Calculated properties

MoGe in P2₁3 | PET-OMat-S (machine-learned potential) | mean atomic volume: 15.6 Å3/atom
ZnAl₂O₄ spinel, +2.25% strain applied along the [111] axis | SevenNet-l3i5 (machine-learned potential) | mean atomic volume: 9.9 Å3/atom; vs measured: unstrained ZnAl2O4 (Fd-3m): volume 9.44 Å³/atom (diffraction)